Crystal & Space group & System & Method & Result & experiment \\
\hline
monoclinic GeSnSTe & C2/m, no. 12 & - & SevenNet-l3i5 (machine-learned potential) & bulk modulus 47 GPa & - \\
trigonal Ga3AlSbAs3 & P3m1, no. 156 & - & HSE & bulk modulus 67 GPa & - \\
Sc2O2S & P-3m1 & - & GGA-PBEsol & hole mass (harmonic mean over directions) 0.682 m_e; shear modulus (Hill average) 77.88 GPa; Young's modulus (Hill average) 198.9 GPa; elastic constant C11 243.2 GPa; elastic constant C12 108.2 GPa & - \\
Au2Ga2Sn & P-3m1 & - & PET-OMat-S (machine-learned potential) & formation energy -0.19 eV/atom & - \\
rhombohedral V6Mo intermetallic & R-3, no. 148 & +3% biaxial strain in the (0001) plane & DFT-LDA & density of states within about 0.2 eV of the Fermi level 1.500 states/eV per atom & - \\
trigonal PNSe & P32, no. 145 & - & r2SCAN+D4 & hole mass (harmonic mean over directions) 0.851 m_e & - \\
monoclinic Fr2Rb2Cu3AgTe4 & Cm, no. 8 & - & PET-MAD-S 1.6 (machine-learned potential) & volume 33.9 Å³/atom & - \\
Rb2Ga2SiGe & P-6m2 & - & HSE & lattice constant a 4.222 Å; lattice constant c 11.63 Å; density 3.801 g/cm³; mean distance to the nearest neighbour 2.888 Å; shortest distance from Ge to its first shell of neighbours 2.437 Å; longest distance from Ge to its first shell of neighbours 2.437 Å & - \\
B1 lanthanum monosulphide & - & - & r2SCAN+SOC & volume 25.5 Å³/atom & volume = 25.08 Å³/atom (diffraction) \\
orthorhombic iron aluminum vanadium silicide (Fe6Al3VSi2) & Cmmm, no. 65 & - & HSE & lowest optical phonon at the zone centre (negative if imaginary) 218.5 cm⁻¹ & - \\
orthorhombic Zn2Cd2SSe2Te & Amm2, no. 38 & - & PET-OMat-S+D3(BJ) (machine-learned potential) & shear modulus (Hill average) 18.99 GPa; Young's modulus (Hill average) 50.91 GPa; highest zone-centre vibration of the computed cell 252.8 cm⁻¹; energy of mixing from Cd4SSe2Te and Zn4SSe2Te in the Amm2 structure 13.50 meV/atom; Poisson's ratio (Hill average) 0.340; longitudinal speed of sound in a polycrystal 3.827 km/s & - \\
Cu3Au-type Mn3Ge & - & +1% biaxial strain in the (001) plane & PET-OMat-S (machine-learned potential) & lowest optical phonon at the zone centre (negative if imaginary) 194.5 cm⁻¹ & - \\
monoclinic MgB2SeS3 & Cm, no. 8 & - & HSE & shortest distance from Mg to its first shell of neighbours 2.551 Å; longest distance from Mg to its first shell of neighbours 2.693 Å & - \\
tetragonal lithium strontium phosphide (LiSrP) & P4/nmm, no. 129 & - & DFT-LDA & calculated smallest direct gap 0.569 eV & - \\
monoclinic ZnAl2Se2S2 & P2, no. 3 & - & r²SCAN & static dielectric constant 8.1 & - \\
CoP2O6 & P-31m & on the lattice of CoAs2O6 & PET-OMat-S (machine-learned potential) & lowest optical phonon at the zone centre (negative if imaginary) 116.4 cm⁻¹ & - \\